First-principles data

[GW (G₀W₀@PBEsol)] ScPd2Sb [Fm-3m]: density of states within about 0.2 eV of the Fermi level = 0.247 states/eV per atom, mean Fermi velocity = 5.829 10⁵ m/s
[DFT (PBEsol)] NaInO2 [R-3m]: static permittivity = 10
[SOGGA11] MnZnF4 [P-1] (remark: not the ground state): computed band gap = 1.9 eV
[DFT (LDA)] rhombohedral LaFeO3 [R-3c], +2% uniaxial strain along [11-20]: largest spin moment on one atom = 3.528 μB; vs experiment: unstrained LaFeO3 (orthorhombic perovskite, Pnma): ordered moment 4.6 μB (for Fe)
[B1WC] LiO2Cl [Cmcm]: computed smallest direct gap = 4.759 eV
[MACE-MPA-0 (machine-learned potential)] NiCdC6N6 [Fm-3m]: elastic constant C11 = 54.97 GPa, elastic constant C12 = 22.89 GPa, elastic constant C44 = -3.32 GPa
[MGGAC] moganite (SiO2) [C2/c]: hole mass (harmonic mean over directions) = 3.114 m_e
[PBEsol+DMFT] ZrMnRh2 [P4/mmm]: largest lasting moment of a d shell in the paramagnet = 3.774 μB, largest instantaneous moment of a d shell = 3.899 μB
[DFT (r2SCAN)] Ba4SrCdN2Bi2 [Cmmm]: volume = 31 Å³/atom
[DFT (r2SCAN)] PdSn3 [Pmmn], +0.5% biaxial strain in the (001) plane: energy relative to the unstrained cell = 0.289 meV/atom, mean in-plane stress, positive in tension = 0.391 GPa
[mBEEF] Sr2NiPtO6 [P-3m1], cell parameters taken from Ba2NiPtO6: mean electron mass = 1.61 m_e
[DFT (r2SCAN)] Mn2SnGe [I4mm], biaxially strained by +3% in the (001) plane: strain normal to the (001) plane = -2.134 %
[DFT (r2SCAN)] Pb2CdSnTe4 [R-3m]: bulk modulus = 45 GPa
[hybrid DFT (HSE06)] Cr3Zn [Cmmm], on the lattice of Cr3Cu: density of states within about 0.2 eV of the Fermi level = 0.363 states/eV per atom, mean Fermi velocity = 5.364 10⁵ m/s
[DFT (r2SCAN)] Ca4ZnCu5Sn2 [Amm2]: density of states within about 0.4 eV of the Fermi level = 0.415 states/eV per atom
[DFT (r2SCAN)] CuGeF6 [P-3] (remark: doubtful: the average over energy may be far from the value at the Fermi level itself, and can even change the other way): density of states within about 0.4 eV of the Fermi level = 0.297 states/eV per atom
[Stillinger-Weber (force field)] HgCdSTe [R3m] (remark: without LO-TO splitting): top optical phonon = 328 cm-1
[DFT (r2SCAN)] Cu4IrNiAl6 [P4mm]: volume = 13 Å³/atom
[HLE16] half-Heusler TiNiGe [F-43m], +2.4% uniaxial strain along [111], other dimensions held: computed smallest direct gap = 0.841 eV
[rVV10] In3Ag2Co2Sb3 [P3m1], ε_[1-100] = -3.6%, uniaxial: density of states within about 0.2 eV of the Fermi level = 0.550 states/eV per atom
[r2SCAN+rVV10] Y3Lu3Ta2O14 [C2], +3.6% [010]/[001] shear strain: mean electron mass = 1.15 m_e
[HISS] Cu3CS4 [I-42m], ε_[001] = -0.5%, uniaxial (remark: doubtful: the average over energy may be far from the value at the Fermi level itself, and can even change the other way): density of states within about 0.2 eV of the Fermi level = 0.532 states/eV per atom
[DFT (PBEsol)] Ag2CuAsSe4 [Ama2]: density of states within about 0.4 eV of the Fermi level = 0.525 states/eV per atom, energy relative to the I-4 order = 53.99 meV/atom
[TASK] YHfNO2 [I2_12_12_1], under 20 GPa: computed smallest direct gap = 4.217 eV
[hybrid DFT (HSE06)] Ni2AuIn2 [P3m1], under 4 GPa: computed band gap = 0.0 eV
[rev-vdW-DF2] WInOCl4 [C2/m]: volume = 23 Å³/atom
[SevenNet-l3i5 (machine-learned potential)] AlSr2NbO6 [P4/mmm], P4/mmm configuration, 67% heteroatomic pairs: energy relative to the P4/mmm order with 33% unlike pairs = -12.99 meV/atom
[DFT (PBEsol)] Mn8Cr [I4/mmm]: density of states within about 0.2 eV of the Fermi level = 1.802 states/eV per atom, spin polarisation near the Fermi level = 32.43 %, largest spin moment on one atom = 0.997 μB
[r2SCAN+SOC] Au2PdSn4 [R-3m]: volume = 23 Å³/atom
[optB88-vdW] Ag2AuSb4 [C2/m]: density of states within about 0.2 eV of the Fermi level = 0.518 states/eV per atom
[DFT (PBEsol)] YGeSi [Cmcm]: lattice constant a = 3.964 Å, lattice constant b = 15.98 Å, lattice constant c = 3.798 Å, density = 5.234 g/cm³, mean distance to the nearest neighbour = 2.676 Å
[PBEsol+D3(BJ)] SrZn4Ge3 [P4/mmm]: energy of formation = -0.2 eV/atom